First-principles data

Crystal & Symmetry & System & Functional & Volume [Å³ per atom] & measured \\
\hline
BVC2 & P3m1 & - & PBEsol & 8.8 & - \\
orthorhombic HfWV$_{2}$O$_{8}$ & Cmm2, No. 35 & - & PBEsol & 10.9 & - \\
CsCl-type rubidium chloride & - & uniaxially strained by +2.4% along [110] & PBEsol & 29.7 & unstrained RbCl (Fm-3m): volume 35.60 Å³/atom (diffraction) \\
orthorhombic YSc$_{4}$N$_{5}$ & Immm, No. 71 & +3% equibiaxial strain in (001) & PET-OMat-S (machine-learned potential) & 12.8 & - \\
Zn3Sb2 & Pn-3m & - & SevenNet-0 (machine-learned potential) & 26.0 & - \\
PdNiGe2 & P21/m & - & PBE & 15.2 & - \\
monoclinic molybdenum diselenide & P2$_{1}$/m, No. 11 & - & r2SCAN+D3(BJ) & 20.9 & - \\
Au3Cd & Pm-3m & - & vdW-DF-C09 & 17.8 & Au3Cd (P4/mmm): volume 17.46 Å³/atom (diffraction) \\
trigonal copper gallium oxide & P3m1, No. 156 & +1% equibiaxial strain in (0001) & PBE+D3(BJ) & 11.7 & unstrained CuGaO2 (R-3m): volume 11.32 Å³/atom (diffraction) \\
wurtzite boron phosphide & P6$_{3}$mc, No. 186 & - & GFN1-xTB (tight binding) & 12.0 & BP (F-43m): volume 11.68 Å³/atom (diffraction) \\
trigonal MgCd$_{5}$S$_{6}$ & P31m, No. 157 & uniaxially strained by +2% along [0001] & r2SCAN & 25.1 & - \\
B2 AlRu & Pm-3m, No. 221 & uniaxially strained by -3% along [111] & r2SCAN & 13.1 & unstrained AlRu (Pm-3m): volume 13.39 Å³/atom (diffraction) \\
ReO3-type molybdenum(VI) oxide & Pm-3m, No. 221 & - & PET-OMAD-S (machine-learned potential) & 13.6 & MoO3 (Pnma): volume 12.68 Å³/atom (293 K, diffraction) \\
rhombohedral Mg$_{2}$CdZn$_{2}$O$_{5}$ & R3m, No. 160 & uniaxially strained by -1% along [11-20] & SevenNet-0+D3(BJ) (machine-learned potential) & 12.9 & - \\
alpha-CsCl & Pm-3m & - & revPBE+D3 & 38.7 & volume 34.84 Å³/atom (diffraction) \\
KLiTe & P4/nmm & +2% biaxial strain in the (001) plane & SevenNet-l3i5 (machine-learned potential) & 31.0 & unstrained KLiTe (P4/nmm): volume 30.12 Å³/atom (diffraction) \\
hexagonal Ta$_{2}$Co$_{3}$Ga & P6$_{3}$/mmc, No. 194 & - & PBE & 13.2 & - \\
anatase titanium dioxide & I4$_{1}$/amd, No. 141 & +1.5% equibiaxial strain in (100) & r2SCAN & 11.6 & unstrained TiO2 (I41/amd): volume 11.37 Å³/atom (298 K, diffraction) \\
tetragonal GeSnO$_{2}$ & P4mm, No. 99 & - & rev-vdW-DF2 & 16.0 & - \\
SnSi2Ge3 & Imm2 & +1% uniaxial strain along [001] & GFN1-xTB (tight binding) & 24.5 & - \\
hexagonal ThNi$_{2}$H$_{2}$ & P6/mmm, No. 191 & - & LDA & 10.8 & volume 10.25 Å³/atom (diffraction) \\
galena (lead(II) sulfide) & Fm-3m, No. 225 & - & PBE & 27.0 & volume 25.98 Å³/atom (200 K, diffraction) \\
orthorhombic TaNi$_{3}$ & Pmmn, No. 59 & uniaxially strained by -2.4% along [001] & PET-OMat-S (machine-learned potential) & 12.2 & unstrained TaNi3 (Pmmn): volume 12.34 Å³/atom (diffraction) \\
monoclinic Ni$_{2}$AuAg & C2/m, No. 12 & spin polarization neglected & PBE & 14.5 & - \\
trigonal ScInGa$_{2}$O$_{6}$ & P-3m1, No. 164 & - & LDA & 11.1 & - \\
PdMg & P4/mmm & - & PBEsol & 15.5 & PdMg (Pm-3m): volume 15.78 Å³/atom (diffraction) \\
monoclinic MnZnGe & P2$_{1}$/m, No. 11 & - & PBE & 14.3 & - \\
tetragonal CdMgTe$_{2}$ & P4/mmm, No. 123 & - & PBE & 28.1 & - \\
tetragonal Pb$_{2}$TeSe & P4/mmm, No. 123 & - & r2SCAN+rVV10 & 31.7 & - \\
R-niobium(V) oxide & - & - & PBE+U & 14.3 & volume 14.64 Å³/atom (diffraction) \\
V$_{4}$AlC$_{3}$ MAX phase & - & - & PBE & 10.5 & - \\
cubic perovskite lanthanum cobaltite & - & - & AM05 & 10.8 & volume 11.15 Å³/atom (diffraction) \\